InBiSe in Pnma, temperature: 300 / r2SCAN+rVV10 / lattice thermal conductivity κL in the c direction at 300 K from the phonon BTE with the r2SCAN functional 1.56 W/m·K
chalcopyrite CuBSe₂, temperature: 300 / r2SCAN+rVV10 / lattice thermal conductivity κL in the c direction at 300 K from the phonon BTE with the r2SCAN functional 8.46 W/m·K
ordered Mg₀.₇₅Hg₀.₂₅Te in I4̄2m, temperature: 300 / r2SCAN+rVV10 / lattice thermal conductivity κL in the c direction at 300 K from the phonon BTE with the r2SCAN functional 1.78 W/m·K
BiTeI in F-43m, temperature: 300 / r2SCAN+rVV10 / lattice thermal conductivity κL in the c direction at 300 K from the phonon BTE with the r2SCAN functional 0.83 W/m·K [experiment: BiTeI (P3m1): thermal conductivity = 1 W/(m K) (polycrystal, 300 K, less the electrons' part, laser flash with Dulong-Petit heat capacity)]
ordered Na₂In₀.₅Ga₁.₅BiSb₇ in Pm, temperature: 300 / r2SCAN+rVV10 / lattice thermal conductivity κL in the c direction at 300 K from the phonon BTE with the r2SCAN functional 0.31 W/m·K
ZnB4Se3 in P-43m, temperature: 300, grain: 20 / r²SCAN / lattice thermal conductivity κL in the c direction at 300 K from the phonon BTE with the r2SCAN functional 27.96 W/m·K
4H-AlN, temperature: 300 / r²SCAN / lattice thermal conductivity κL in the c direction at 300 K from the phonon BTE with the r2SCAN functional 207.27 W/m·K [experiment: AlN (wurtzite, P63mc): thermal conductivity = 2.85 W/(cm K), or 285 W/(m K) (300 K, highest measured value)]
SnGe3O8 in Cmmm, temperature: 300 / r²SCAN / lattice thermal conductivity κL in the c direction at 300 K from the phonon BTE with the r2SCAN functional 35.04 W/m·K
Tm₂O₃ in R3̄c, temperature: 300 / r²SCAN / lattice thermal conductivity κL in the c direction at 300 K from the phonon BTE with the r2SCAN functional 14.37 W/m·K [experiment: Tm2O3 (Ia-3): thermal conductivity = 9.64 W/(m K) (300 K)]
PbThTe3 in Fddd, temperature: 300 / r²SCAN / lattice thermal conductivity κL in the c direction at 300 K from the phonon BTE with the r2SCAN functional 0.65 W/m·K
Pd3GeO8 in R-3m, temperature: 300 / r²SCAN / lattice thermal conductivity κL in the c direction at 300 K from the phonon BTE with the r2SCAN functional 55.52 W/m·K / lattice thermal conductivity enhancement on isotopic purification at 300 K (r2SCAN) 7.3 %
kyanite (Al₂SiO₅) in P1̄, temperature: 300 / r²SCAN / lattice thermal conductivity κL in the c direction at 300 K from the phonon BTE with the r2SCAN functional 24.38 W/m·K [experiment: thermal conductivity = 17.4 W/(m K) (kyanite, polycrystal, 298 K)]